Computed values

DFT (r2SCAN) predicts that Ni$_3$Te$_2$ (space group #11) has a volume of 17 Å³/atom. Experiment gives it a volume of 17.41 Å³/atom (diffraction).

r2SCAN+rVV10 gives Zn$_2$P$_2$Se$_3$S$_3$ (space group #148) a volume of 21 Å³/atom.

r2SCAN+rVV10 predicts that CsMgPt$_5$P$_2$ (space group #123) has a volume of 19 Å³/atom.

DFT (r2SCAN) gives HoNiAl4 (space group Cmcm) a volume of 17 Å³/atom.